crystal	symmetry	system	measured	method	remark	result
UCo2Si2	I4/mmm	(102) surface	-	DFT-r2SCAN	-	γ_surf 2.07 J/m2
MgS₂Zn	P-4m2, No. 115	nickel interstitial	-	r2SCAN, against HSE06's band edges	-	position of the defect's donor level below E_CBM 1.66 eV; ionization energy of the deepest defect level, measured from the nearer band edge 1.66 eV
Sr2GdRuO6	P21/c	neutral O vacancy	-	DFT-r2SCAN	-	total magnetic moment difference (cell with one vacancy minus perfect cell) 1.17 μB
Mn3TeO6	R-3	-	-	r2SCANh	-	site magnetic moment (max.) 4.18 μB; saturation magnetisation μ_0M_s 0.00 T; FM stabilisation energy against the most favourable competing order -18 meV per magnetic atom
PbIr2O6	P-31m	-	-	DFT-r2SCAN	-	volume per atom 13.5 Å^3/atom
(110) AlPb₂Ti₅ surface	I4/mcm, No. 140	-	-	DFT-r2SCAN	-	ΔE_S* (r2SCAN) -3.98 eV
Ag₄₀Au₁₅Hg	P1, No. 1	dilute solid solution of mercury	-	DFT-r2SCAN	with the Hg on Ag	dopant solution energy 0.08 eV; E_sol(dopant) at the solubility limit 0.08 eV; ΔV per solute atom 3.7 Å3; binding energy E_bind between a dopant atom and a vacancy 0.16 eV
Ba₃C₃CoN₃	P6₃/m, No. 176	-	-	DFT-HSE06	-	calculated smallest direct gap 1.75 eV; calculated band-gap energy (incl. SOC) 1.18 eV
CaCu₂Zn₉	I4₁/amd, No. 141	-	-	DFT-r2SCAN	-	total magnetic moment per atom 0.00 μ_B/atom
KNaSmNbO5	P4/nmm	-	-	DFT-r2SCAN	-	formation energy -2.92 eV/atom
ILa₅Te₄	R-3m, No. 166	-	-	r2SCAN+rVV10	-	volume per atom 33.7 Å^3/atom
indium(III) selenide	Cm, No. 8	nonmagnetic calculation	In2Se3 (R-3m): volume 27.85 Å³/atom (diffraction)	r2SCAN+rVV10	-	volume per atom 26.1 Å^3/atom
(21-31) AlB2-type yttrium diboride surface	-	-	-	DFT-r2SCAN	-	E_vac − EF 2.92 eV
β-MoB	Cmcm	(111) surface	-	the study of adsorption in HSE06+D4 (starting from r2SCAN's structures)	-	CO adsorption energy (HSE06+D4) -1.67 eV
orthorhombic calcium titanate	Pnma, No. 62	-	density 4.1 g/cm³ (orthorhombic)	DFT-r2SCAN	-	density 4.05 g cm⁻³; energy above the convex hull of competing phases -32 meV per atom; E_coh per atom 6.51 eV/atom
GeHg₄Mg₇S₁₆Zn₄	I-4, No. 82	-	-	r2SCANh	-	calculated Eg 1.20 eV
MnPt₆W	P4/mmm, No. 123	neutral vacancy on the platinum sublattice	-	DFT-r2SCAN	-	total magnetic moment difference (cell with one vacancy minus perfect cell) 0.13 μB
Ru2Si3	Pbcn	interstitial N	-	the study of a defect (r2SCAN, against HSE06's band edges)	-	E_f(defect) at EF = (EV + EC)/2 for the most favorable chemical potentials 3.98 eV; interstitial E_f at EF = Eg/2 (elemental chemical potential) 2.10 eV
InNb₃O₉	P2₁, No. 4	-	-	r2SCAN+rVV10	-	shear elastic modulus 48 GPa; Young's modulus 128 GPa
Ag₂Sr	Imma, No. 74	hydrogen interstitial	-	DFT-r2SCAN	-	binding energy of a single interstitial H atom -0.11 eV; excess volume of the cell with one added H atom over the pristine cell 2.3 Å3; change in total cell magnetisation on addition of one hydrogen atom 0.00 μB
Ca3Mg2Cu2P4	P-3m1	interstitial Al	-	the study of a defect (r2SCAN, against HSE06's band edges)	-	E_f(defect) at EF = (EV + EC)/2 for the most favorable chemical potentials 3.91 eV; interstitial E_f at EF = Eg/2 (elemental chemical potential) 3.49 eV
Al₁₁LaMn	C2/m, No. 12	-	-	DFT-r2SCAN	-	shear elastic modulus 47 GPa; Young's modulus 118 GPa
(010) BiInO₄ surface	Cmmm, No. 65	-	-	DFT-r2SCAN	-	IP 7.81 eV
Ga₂SiTa₅	I4/mcm, No. 140	-	-	revTPSS	-	density 13.90 g cm⁻³; Fermi-level density of states 0.63 per eV per atom
Au₇Ge₂K₄	R-3m, No. 166	-	volume 25.47 Å³/atom (diffraction)	DFT-r2SCAN	-	volume per atom 26.4 Å^3/atom
Mg₁₆S₁₅Se	I-43m, No. 217	-	-	r2SCANh	-	calculated Eg 4.59 eV
CuGeNO	Pmc2₁, No. 26	-	-	DFT-HSE06	-	calculated smallest direct gap 2.89 eV; calculated band-gap energy (incl. SOC) 2.33 eV; density 5.12 g cm⁻³; energy above the convex hull of competing phases 67 meV per atom
Ba3(BO3)(PO4)	P63mc	-	-	DFT-HSE06	-	calculated smallest direct gap 5.00 eV
tetragonal potassium azide	I4/mcm, No. 140	-	-	r2SCAN+rVV10	-	minimum eigenvalue of the hole effective-mass tensor 1.28 m₀; largest principal effective mass of holes 11.36 m₀; splitting between the spin-up and spin-down valence band maxima 0.00 eV; energy separation to the next band at the valence band maximum 0.36 eV
(210) AsFeHf surface	Pnma, No. 62	-	-	DFT-r2SCAN	-	ΔE_F* (r2SCAN) -2.125 eV
Li₄O₅W	I4, No. 79	-	-	DFT-HSE06	-	formation energy -2.21 eV/atom
Mo₃Se₈W	P-6m2, No. 187	-	-	r2SCAN+rVV10	-	total magnetic moment per atom 0.00 μ_B/atom